Computed values

When Sn2Ba (space group P-3m1, No. 164) is calculated with r2SCAN+rVV10 (remark: only rough, in a semimetal), the ratio of the second-greatest to the greatest of the three principal plasma energies is 1. We ran r2SCAN on PdCa2Ge3 (space group P6/mmm, No. 191) and found that its theoretical band gap is 0.00 eV. When NiAs-type CuSn (space group P63/mmc) is calculated with PBEsol with the coupling to phonons, the Sommerfeld coefficient γ is 2.00 mJ/(mol K²). We ran linear response in PBEsol on LiBi (space group P4/mmm) and found that its electron-phonon coupling λ is 0.57. Experimentally, it has an electron–phonon coupling constant of 0.66 (by McMillan's formula, inverted McMillan formula). When lithium tetrafluoroaluminate (space group I-4, No. 82) is calculated with r2SCAN+rVV10, the formation energy is -3.52 eV per atom. We ran r2SCAN on Pd2ZrK2 (space group P4/nmm, No. 129) and found that its formation energy is -0.25 eV per atom. When Cu2AgSe2 (space group P-421m, No. 113) is calculated with r2SCAN, the volume is 18.9 Å³ per atom. When In3PtBa (space group I4mm, No. 107) is calculated with r2SCAN, the volume is 27.0 Å³ per atom. When Ag2TeBr6 (space group C2/m, No. 12) is calculated with r2SCAN+rVV10, the density is 5.17 g/cm³, the energy above competing phases is 5 meV/atom and the cohesive energy is 2.38 eV/atom. When OsSeS (space group Pmn21) is calculated with r2SCAN, of the electrons alone, the refractive index is 4.094 and the birefringence is 0.403. When yttrium dititanate (space group P21, No. 4) is calculated with PBE0, the magnetic moment is 0.00 μB per atom. When Ru3LaSi2 (space group P6/mmm, No. 191) is calculated with r2SCAN, the density is 8.25 g/cm³, the energy above competing phases is 93 meV/atom and the states at Fermi level is 0.26 per eV per atom. When Pt2Ga2Sn (space group P-3m1) (wavelength: 633, thickness: 10) is calculated with PBEsol, the redness a* less yellowness b* is -12. We ran r2SCAN on HfScN2 (space group P4/mmm, No. 123) and found that its magnetic moment is 0.00 μB per atom. We ran r2SCAN with spin-orbit coupling on PbMgNa2 (space group P63/mmc, No. 194) and found that its inversion energy by r2SCAN (negative if inverted) is -0.69 eV. We ran HSE06 on rhombohedral potassium niobate (space group R3m, No. 160) and found that its magnetic moment is 0.00 μB per atom. We ran PBEsol, quasi-harmonic to first order on Mo2P3 (space group P-6m2, No. 187) and found that its mean linear thermal expansion at 300 K by PBEsol is 4.5 10⁻⁶/K, its mean linear thermal expansion from 300 to 1000 K by PBEsol is 5.1 10⁻⁶/K, its mean Grüneisen parameter at 300 K by PBEsol is 1.00 and its thermal pressure coefficient at 300 K by PBEsol is 2.27 MPa/K. We ran r2SCAN on Sn7Mg12Ca2 (space group P-6, No. 174) and found that its formation energy is -0.34 eV per atom. We ran PBEsol+DMFT at 600 K, paramagnetic on MnNaAs (space group P4/nmm, No. 129) (double counting: following, kelvin: 600) and found that its paramagnet's gap by DMFT is 0.8 eV, its paramagnet's largest lasting local moment along one axis by DMFT is 4.5 μB and its largest instantaneous local moment along one axis by DMFT is 4.60 μB. When ScAuS2 (space group R-3m, No. 166) is calculated with HSE06, the theoretical least direct gap is 3.01 eV. We ran HSE06 on AgTaO3 (space group Cc) and found that its theoretical band gap is 3.28 eV. When AuSb4 (space group R-3m) is calculated with r2SCAN, the share of sunlight that a flat surface absorbs is 25 %, the plasmonic quality −ε1/ε2 at 633 nm is 0.66, the reflectance at 633 nm is 75 %, the transmittance of daylight through a film 10 nm thick is 12 %, the contrast of the reflectance between polarisations at 633 nm is 3 points and the mean ε2 of the transitions between bands from 800 to 2500 nm is 63.8. We ran r2SCAN on LiYAu2 (space group Fm-3m) and found that its share of sunlight that a flat surface absorbs is 29 %, its plasmonic quality −ε1/ε2 at 633 nm is 0.40, its reflectance at 633 nm is 52 % and its transmittance of daylight through a film 10 nm thick is 43 %. When LiCa2NTe (space group P4/mmm) is calculated with r2SCAN, the magnetic moment is 0.00 μB per atom. When HoSI (space group Pmmn, No. 59) is calculated with derived from HSE06 and from r2SCAN's bands with HSE06's correction to the gap (with spin-orbit coupling) (remark: 4f levels left out), the theoretical band gap with spin-orbit coupling is 3.16 eV. We ran Boltzmann equation in PET-MAD, on a structure that the potential relaxed and DFT didn't on Hg2CaS2Br2 (space group I212121, No. 24) (temperature: 300) and found that its share of the lattice thermal conductivity that is tunnelling between modes at 300 K by the Boltzmann equation in a learned potential is 14 %, its share of the heat-carrying phonons' scattering that is by four-phonon collisions at 300 K by the Boltzmann equation in a learned potential is 16 % and its free path beyond which half of the heat is carried at 300 K by the Boltzmann equation in a learned potential is 11.8 nm. When InGaS2 (space group R3m) is calculated with r2SCAN, the volume is 24.9 Å³ per atom. We ran r2SCAN on Zn3Ni2 (space group P21/m, No. 11) and found that its density is 8.70 g/cm³, its energy above competing phases is 30 meV/atom, its cohesive energy is 2.95 eV/atom and its states at Fermi level is 0.34 per eV per atom. We ran DD-RSH-CAM with spin-orbit coupling on SiAsCl2 (space group C2/m, No. 12) and found that its theoretical band gap is 3.80 eV. We ran r2SCAN on ZnKH3 (space group Pm-3m, No. 221) and found that its density is 3.22 g/cm³, its energy above competing phases is 107 meV/atom, its cohesive energy is 1.99 eV/atom and its states at Fermi level is 0.05 per eV per atom. When PdBeSi (space group F-43m) (wavelength: 532, thickness: 10) is calculated with PBEsol, the least plasma energy over polarisations is 8.70 eV, the ratio of the second-greatest to the greatest of the three principal plasma energies is 1, the width of the clear window above the lowest plasmon is 0.00 eV, the reflectance at 532 nm is 87 %, the plasmonic quality −ε1/ε2 at 532 nm is 4.23 and the lightness L* is 95. When CaTl2F4 (space group I4/mmm, No. 139) is calculated with r2SCAN (remark: without LO-TO splitting), the highest zone-center phonon is 374 cm⁻¹.